MACE-MPA-0 (machine-learned potential) gives α-V2O5 (Pmmn) (remark: doubtful: it relaxed to a cell whose proportions differ from the given one's by over 8%) a V/N of 14.3 Å3/atom. In experiments on it, the volume is 12.65 Å³/atom (diffraction).
DFT-PBEsol gives Hg6SSe5 (P3m1) an E_form of -0.20 eV per atom.
HSE06@PBE predicts that Bi₂Sb₂SeTe₅ (Pm) has a computed VBM–CBM gap of 0.83 eV.
mBJ predicts that tetragonal barium titanium oxide (P4mm) (in the PbTiO₃ lattice) (remark: doubtful) has a CBM effective mass of 0.82 mₑ. Measurements on BaTiO3 (P4mm) find an electron mass of 6.5 m_e (n-type).
PBE+D3(BJ) gives SiPCl (P1) (+0.8% uniaxial strain along [001]) (remark: doubtful: it relaxed to a cell whose proportions differ from the given one's by over 8%) a V/N of 25.6 Å3/atom.
DFT-PBE predicts that CoFe (R-3m) (started as CuPt type) has a computed VBM–CBM gap of 0.00 eV. In experiments on CoFe (phase not stated), the band gap is 0 eV (metallic, no gap).
DFT-PBE gives aluminium antimonide (-1.5% uniaxial strain parallel to [001]) an average electronic part of the relative permittivity of 11.70. In the lab, unstrained AlSb (F-43m) shows an electronic permittivity of 10.24.
HSE06@PBE predicts that BaAl₂ZrO₆ (R32) (pressurized to 4.5 GPa) has a computed VBM–CBM gap of 5.06 eV.